Ba4SrO5 (I4/m) (+1.12% shear strain between [110] and [001]) was studied in HSE06, where its theoretical energy gap equals 3.49 eV. Within HSE06, fergusonite YNbO<sub>4</sub> (C2/c, no. 15) is found to have a theoretical energy gap of 5.27 eV. When it is measured, the band gap is 4.1 eV (powder, absorption edge and luminescence excitation).